Simulation summary

## Co3IrSi4 [R3]
GFN1-xTB (tight binding) results
G_H: 63.48 GPa
modulus of elasticity (Hill average): 169.6 GPa
single-crystal elastic constant C11: 261.6 GPa
single-crystal elastic constant C12: 137.4 GPa
single-crystal elastic constant C13: 129.2 GPa
single-crystal elastic constant C33: 236.9 GPa

## Nb3CP2 [R32]
PBEsol results
volume per atom: 14.2 Å³/atom

## TiZrHfGeO8 [I-4], -1.5% [001] uniaxial strain
PBEsol results
total energy per atom referenced to zero strain: 2.269 meV per atom
axial stress under uniaxial loading (tensile positive): -4.428 GPa

## Al2In2Ba [Imm2]
PBE+SOC results
remark: doubtful: it includes the strain energy of another functional's geometry
ΔH_f: -0.31 eV atom⁻¹

## MoWS2Te2 [Cm]
LDA results
electron effective mass m*: 0.51 m0

## titanium nitride
PET-OMAD-S (machine-learned potential) results
volume per atom: 9.3 Å³/atom
observed: volume = 9.51 Å³/atom (diffraction)

## Cd5Mg3O8 [Pm]
PBE results
hole effective mass (harmonic mean over directions): 0.523 m0

## CuBiSeO [P4/nmm], under biaxial strain of -1% in the (110) plane
PET-OMat-S (machine-learned potential) results
total energy per atom referenced to zero strain: 1.329 meV per atom
average in-plane stress (tensile positive): -1.228 GPa

## LuYLa2O6 [Pm]
MACE-MPA-0 (machine-learned potential) results
volume per atom: 15.1 Å³/atom

## titanium orthosilicate [P-6m2], +0.5% [11-20] uniaxial strain
B3LYP results
theoretical energy gap: 5.67 eV

## AlYIn2N4 [I-42m]
PBE results
ΔH_f: -0.62 eV atom⁻¹

## B4 magnesium oxide
LDA results
hole effective mass (harmonic mean over directions): 0.970 m0

## yttrium orthoaluminate [R-3c], under biaxial strain of +1.5% in the (0001) plane
PBEsol results
volume per atom: 10.3 Å³/atom
observed: unstrained YAlO3 (P63/mmc): volume = 12.34 Å³/atom (diffraction)

## SnInAg2 [P-6m2]
LDA results
ΔH_f: 0.06 eV atom⁻¹

## corundum-type indium sulfide
PBEsol results
length of lattice vector a: 6.566 Å
length of lattice vector c: 17.58 Å
density: 4.946 g/cc
mean nearest-neighbor separation: 2.554 Å
d_min(S–first shell): 2.554 Å
distance from S to its farthest first-shell neighbor: 2.691 Å
observed: a = 6.561, c = 17.57 Å (diffraction); In2S3 (β, I41/amd): density = 4.613 g/cm³ (single crystal)

## Mo3WN4 [P-3m1]
WC results
density of electronic states g(E) within roughly 0.2 eV on either side of the Fermi level: 0.352 states/eV per atom

## Ag2La2Ge3O10 [I4/mmm]
MACE-MPA-0+D3(BJ) (machine-learned potential) results
ΔH_f: -2.10 eV atom⁻¹

## AlCu2Se2 [I4/mmm]
r2SCAN results
theoretical energy gap: 0.00 eV

## Sn3ZrS8, two-dimensional (2D) nanosheet
PBEsol results
hole effective mass (harmonic mean over directions): 0.365 m0

## Ga2TeSe [P63mc], +1.5% biaxial strain in the (0001) plane
r²SCAN+rVV10 results
remark: without LO-TO splitting
maximum zone-center phonon frequency (no LO-TO splitting): 290 1/cm

## PdPtGaAl [P4mm]
LAK results
density of electronic states g(E) within roughly 0.2 eV on either side of the Fermi level: 0.335 states/eV per atom
⟨v_F⟩: 9.282 10⁵ m/s

## SnSiO4 [P-421m], in the SnGeO4 lattice
PBE0@PBE results
theoretical smallest direct gap: 3.757 eV

## B2PN, sheet
LAK results
valence band maximum below the vacuum level: 5.08 eV

## Pb5STe4 [I4/mmm]
PBE results
length of lattice vector a: 4.584 Å
length of lattice vector c: 32.26 Å
density: 7.734 g/cc
mean nearest-neighbor separation: 3.154 Å
d_min(S–first shell): 2.981 Å
distance from S to its farthest first-shell neighbor: 3.241 Å

## Hf2Au3Ga3 [Amm2], -1.6% uniaxial strain along [001]
PBEsol results
volume per atom: 17.1 Å³/atom

## Ga4Se3S [P3m1]
LDA results
remark: doubtful: it includes the strain energy of another functional's geometry
ΔH_f: -0.57 eV atom⁻¹

## AuRbO2 [Cmcm], under biaxial strain of +0.8% in the (001) plane
revPBE results
volume per atom: 25.1 Å³/atom
observed: unstrained AuRbO2 (Cmcm): volume = 20.89 Å³/atom (diffraction)

## Ta3Nb2VN6 [P-6], -0.5% uniaxial strain along [0001]
PBE results
average Poisson strain: 0.095 %

## ZnCdSSe [P3m1]
LDA results
lowest zone-center optical phonon frequency (negative if imaginary): 28.82 1/cm

## vacancy-ordered double perovskite cesium platinum iodide, under biaxial strain of +0.8% in the (111) plane
r²SCAN+rVV10 results
electron effective mass m*: 0.35 m0

## VHfSe4 [P2/m]
PBE results
density of electronic states g(E) within roughly 0.2 eV on either side of the Fermi level: 0.428 states/eV per atom
spin polarization near E_F: 70.15 %
maximum spin magnetic moment on a single atom: 1.657 μ_B

## CsCl-type CoSi [Pm-3m], at 1.5 GPa
PBE results
volume per atom: 10.8 Å³/atom